DFT results

tantalum molybdenum nitride TaMo2N3 (space group #164), at a pressure of 6 GPa / PBE / calculated energy gap 0.00 eV
cubic CsPbBr3 (space group Pm-3m) / r2SCAN / mass density 4.584 g/cm^3 / average nearest-neighbor distance 3.218 Å / length of lattice vector a 5.944 Å / ⟨d_NN⟩ (Pb site, 6-fold coordination) 2.972 Å; vs lab value: a = 5.874 Å (cubic perovskite); CsPbBr3 (orthorhombic, Pnma): density = 4.87 g/cm³ (300 K)
RbCl (space group Pm-3m), +2.4% biaxial strain in the (110) plane, other dimensions held / GW (G0W0 from PBEsol) / calculated energy gap 7.45 eV; vs lab value: unstrained RbCl (NaCl structure, Fm-3m): band gap = 8.35 eV
MnGaSe2I (space group #10) / PBE (remark: not the ground state) / calculated energy gap 0.00 eV
Mg-Cd-Pb compound Mg10CdPb (space group #189) / LAK (remark: doubtful: it includes the strain energy of another functional's geometry) / ΔH_f 0.01 eV/atom
ruthenium boride Ru2B3 (space group #194), (10-10) in-plane biaxial strain of +2% / r2SCAN / lattice constant c 13.04 Å / mass density 8.111 g/cm^3 / average nearest-neighbor distance 2.059 Å / d_min(B–first shell) 1.853 Å / longest B–X distance (X = first-shell neighbor) 2.221 Å / lattice strain Δd/d_0 of the (10-10) planes -1.498 %; vs lab value: unstrained Ru2B3 (hexagonal, P63/mmc): a = 2.905, c = 12.81 Å, density = 8.32 g/cm³ (theoretical density)
lutetium tantalum oxide LuTaO4 (space group #115), at a pressure of 6 GPa / PBEsol / length of lattice vector a 3.502 Å / mass density 11.03 g/cm^3 / average nearest-neighbor distance 2.064 Å / d_min(O–first shell) 2.011 Å / longest O–X distance (X = first-shell neighbor) 2.508 Å / dilatation ΔV/V -2.799 %; vs lab value: LuTaO4 (phase not stated) at ambient pressure: density = 9.75 g/cm³
GeSi6 (space group R3m), -1% biaxial strain in the (0001) plane / PBEsol / directional harmonic mean hole mass ⟨1/m_h*⟩⁻¹ 0.210 m0 / strain energy per atom 2.591 meV per atom / mean in-plane normal stress in the tension-positive convention -2.105 GPa
ordered Si0.5Ge0.125Sn0.375 (space group #3) / r2SCAN / ΔH_f 0.14 eV/atom
titanium chromium sulfide TiCr3S6 (space group #146) / PBEsol (remark: doubtful) / highest spin magnetic moment among all atomic sites 2.127 Bohr magnetons
Dion–Jacobson layered perovskite RbCa2Nb3O10 / MACE-MPA-0 (machine-learned potential) / ΔH_f -2.85 eV/atom
cubic perovskite BaTiO3, (111) in-plane biaxial strain of +2% / MACE-MPA-0+D3(BJ) (machine-learned potential) / atomic volume 13.2 A^3/atom; vs lab value: unstrained BaTiO3 (Pm-3m): volume = 12.89 Å³/atom (diffraction)